DFT results

At the PBE level, Ge1 Hf10 V3 (P6$_{3}$/mmc, No. 194) shows a cell volume per atom of 20.2 Å3/atom.

At the rev-vdW-DF2 level, As3 Rb1 Zn4 (P4/mmm, No. 123) (-1.6% uniaxial deformation along [110]) shows a cell volume per atom of 22.8 Å3/atom. Measurements on unstrained As3 Rb1 Zn4 (P4/mmm) find a volume of 22.52 Å³/atom (200 K, diffraction).

According to MACE-MPA-0 (machine-learned potential), Li7 O6 Ta1 (R3, No. 146) (-1.5% uniaxial deformation along [0001]) has a cell volume per atom of 9.5 Å3/atom.

According to PET-MAD-S 1.6 (machine-learned potential), MoRu (R-3m) has a cell volume per atom of 14.7 Å3/atom.

At the PBE+U level, Mn3 Na1 O12 Ru4 (Im$\bar{3}$, No. 204) shows a cell volume per atom of 10.8 Å3/atom.

According to rSCAN, L12 AuAg$_{3}$ (Pm$\bar{3}$m, No. 221) has a cell volume per atom of 17.3 Å3/atom.

According to PET-MAD-S 1.6 (machine-learned potential), AgCu2Sb (F-43m) (at 6 GPa) has a cell volume per atom of 15.7 Å3/atom.

According to PBEsol, Nb1 O5 Ta1 (Pm, No. 6) (biaxially strained by -1.5% in the (001) plane) has a cell volume per atom of 13.5 Å3/atom.

According to MEAM (force field), Cr1 Fe1 Ni2 (Pmmm, No. 47) (biaxially strained by +0.8% in the (001) plane) has a cell volume per atom of 11.5 Å3/atom.

According to PET-OMat-S (machine-learned potential), ordered NiGe$_{0.5}$Si$_{0.5}$ (P2$_{1}$/m, No. 11) has a cell volume per atom of 12.9 Å3/atom.

According to PBE, Ni1 O6 Sr2 Te1 (I4/m, No. 87) (-1% uniaxial deformation along [001]) (remark: not the ground state) has a cell volume per atom of 12.7 Å3/atom. Measurements on unstrained Ni1 O6 Sr2 Te1 (C2/m) find a volume of 12.34 Å³/atom (diffraction).

At the PET-OMat-S (machine-learned potential) level, Ba2 O6 Sc1 Ta1 (P4/mmm, No. 123) (biaxially strained by +1% in the (110) plane) shows a cell volume per atom of 14.6 Å3/atom.

At the MACE-MPA-0 (machine-learned potential) level, NaMg14Nb (P-6m2) shows a cell volume per atom of 22.7 Å3/atom.

At the PET-OMat-S (machine-learned potential) level, Co1 Pd1 (R$\bar{3}$m, No. 166) (+0.75% uniaxial deformation along [0001]) shows a cell volume per atom of 13.4 Å3/atom.

At the SevenNet-l3i5 (machine-learned potential) level, Ge1 Na6 O1 (P$\bar{6}$m2, No. 187) shows a cell volume per atom of 22.2 Å3/atom.

At the PBE level, ordered AuGa$_{0.5}$Al$_{1.5}$ (Pmmm, No. 47) shows a cell volume per atom of 19.4 Å3/atom.

According to PET-OMat-S+D3(BJ) (machine-learned potential), ordered Ba$_{0.5}$Sr$_{0.5}$TiO$_{3}$ (Pmm2, No. 25) (biaxially strained by +1% in the (100) plane) has a cell volume per atom of 12.7 Å3/atom.

According to r2SCAN, As1 Ga1 In2 Sb2 (Imm2, No. 44) (biaxially strained by +1.2% in the (010) plane) has a cell volume per atom of 31.3 Å3/atom.

At the PBE level, BaPbSn2O6 (Amm2) (+0.8% biaxial strain in the (001) plane) shows a cell volume per atom of 14.6 Å3/atom.

According to MACE-MPA-0 (machine-learned potential), Mo2 N4 Nb1 Ti1 (Cm, No. 8) has a cell volume per atom of 10.5 Å3/atom.

According to LDA, O2 Pb1 Sn1 (Pma2, No. 28) has a cell volume per atom of 17.5 Å3/atom.

At the PET-MAD-S 1.6 (machine-learned potential) level, zinc-blende HgSe (F-43m) shows a cell volume per atom of 29.8 Å3/atom. Measurements on it find a volume of 27.98 Å³/atom (diffraction).

According to MACE-MPA-0 (machine-learned potential), Al1 Bi1 O3 (R3m, No. 160) has a cell volume per atom of 11.7 Å3/atom.

According to PBE, Sc2TiGeO7 (Cmc21) has a cell volume per atom of 11.2 Å3/atom.